Simulation summary

a switching path (energies and Berry phases in r2SCAN+rVV10) gives GaAg₂S₂Cl in Cmc2₁ an ideal switching field of 47.2 MV/cm. r2SCANh predicts that SnCuHoCl₆ in R3 (remark: 4f moments left out) has a net moment of 0.0 μB/atom. r2SCAN predicts that K₂NbO₄H in Cm has an energy of formation of -2.3 eV/atom. the Bethe-Salpeter equation (on r2SCAN's bands, from G0W0's gap) gives NbAs7O13 in R3m (gap: G0W0) a calculated photon energy of the first bright exciton (counted from G0W0's gap) of 5.22 eV. HSE06 gives ZnCsBO₃ in P2₁3 a calculated least direct gap of 4.49 eV, a density of 4.13 g/cm³ and an energy above competing phases of 49 meV/atom. r2SCAN+rVV10 gives AlSc₂N in P6₃/mmc an energy of formation of -1.3 eV/atom. r2SCAN+rVV10 gives HfGaInS₅ in R3m an energy of formation of -1.2 eV/atom. the Bethe-Salpeter equation (on r2SCAN's bands) predicts that strontium dialuminate (SrAl₄O₇) in C2/c (gap: G0W0) has a binding energy of the lowest singlet exciton by the Bethe-Salpeter equation of 0.718 eV, a height of the first bright exciton above the lowest singlet of 0.000 meV, a separation of the lowest singlet from the first that isn't dark of 0.000 meV, a total oscillator strength of the first bright exciton of 0.27 per nm³, a best-polarised oscillator strength of the first bright exciton of 0.8 per nm³ and a height of the lowest singlet exciton above the lowest triplet of 56.6 meV. optB86b-vdW gives InI in Fm-3m a volume of 41 Å³/atom. In the lab, InI (Cmcm) shows a volume of 37.35 Å³/atom (diffraction). r2SCAN predicts that ZnBe₃Ni₄ in P4/mmm has a volume of 9 Å³/atom. evGW0 gives Li2BaGeO4 in I-42m a calculated band gap of 7.0 eV. r2SCAN predicts that LiH2PO4 in Pna21 has an electronic permittivity of 2.24, a lowest optical vibration at Γ of 78 cm⁻¹ and a highest vibration at Γ, with the longitudinal shift of 3287 cm⁻¹. HSE06 gives LuBa₂AsO₆ in Fm3̄m a net moment of 0.0 μB/atom. r2SCAN gives ZrCuNaSe₃ in Cmcm a mean electron mass of 0.65 m_e. r2SCAN predicts that BaAlSiBi in I4/mmm has an energy of formation of -0.5 eV/atom. r2SCAN with independent particles and HSE06's gap, at 589 nm gives GeS2 in Pbam (gap: HSE06, wavelength: 589, thickness: 500) a refractive index at 589 nm, if that lies below the direct gap of 2.41 and a birefringence at 589 nm, if that lies below the direct gap of 0.104. r2SCAN, on the structure from r2SCAN gives NaBi(CO3)2 in R-3 an electronic permittivity in r2SCAN of 3.32. r2SCAN+rVV10 gives AuBr₂Cl in I4/mcm a field gradient Vzz at Br of 74.33 10²¹ V/m², an asymmetry η of the gradient at Br of 0.13, a quadrupole resonance frequency of ⁷⁹Br of 278.2 MHz and a quadrupole coupling of ⁷⁹Br of 554.8 MHz. r2SCAN gives Zn₂CuCa₂P₃ in P6₃/mmc an energy of formation of -0.9 eV/atom. r2SCAN+rVV10 predicts that elpasolite CLYB has a static permittivity of 9. r2SCAN predicts that SnTi₃O in Pm3̄m has a largest atomic moment of 0.64 μB, a magnetisation of 0.52 T, a size of the spin polarisation at Fermi level of 9 % and a lead of parallel spins over the best other order of 10 meV per magnetic atom. rev-vdW-DF2 predicts that tetragonal barium tetrafluorostannate has a calculated band gap of 3.6 eV. r2SCAN gives MgAgLuS₃ in P3m1 a density of 5.31 g/cm³, an energy above competing phases of 41 meV/atom and a cohesive energy of 4.49 eV/atom. r2SCAN gives AcGaO₃ in R3̄c a volume of 12 Å³/atom. HSE06 predicts that RbInBr2 in P4/nmm has a calculated least direct gap of 2.59 eV. r2SCAN gives CaHgCl4 in P21/c a volume of 28 Å³/atom. r2SCAN gives sodium orthotantalate (Na₃TaO₄) in I4̄3m a net moment of 0.0 μB/atom. r2SCAN+rVV10 predicts that AlSeBr in Pmn2₁ has a volume of 28 Å³/atom. HSE06+D3 predicts that scandium(III) chloride (ScCl₃) in P6₃/mmc has a calculated band gap of 4.0 eV. r2SCAN+rVV10 gives RbCuBr2 in I4/mcm a change of the mean refractive index with pressure of 52.18 10⁻³ per GPa, a largest stress-optic coefficient of 37.9 per TPa, a largest acousto-optic figure of merit for longitudinal sound of 85.14 10⁻¹⁵ s³/kg and a largest Brillouin figure n⁷p²/ρv of 858.4 10⁻⁹ m² s/kg. r2SCAN+U gives Ni2ScSbO6 in R3 a largest atomic moment of 1.68 μB, a magnetisation of 0.00 T and a lead of parallel spins over the best other order of -15 meV per magnetic atom. In the lab, Ni2ScSbO6 (R3) shows an ordered moment of 1.87 μB (for Ni, in a helical model with equal moments, at 1.7 K, by neutron diffraction, on a powder). r2SCAN gives YKS₂ in R3̄m a volume of 26 Å³/atom. Experiment gives YKS2 (R-3m) a volume of 25.54 Å³/atom (293 K, diffraction).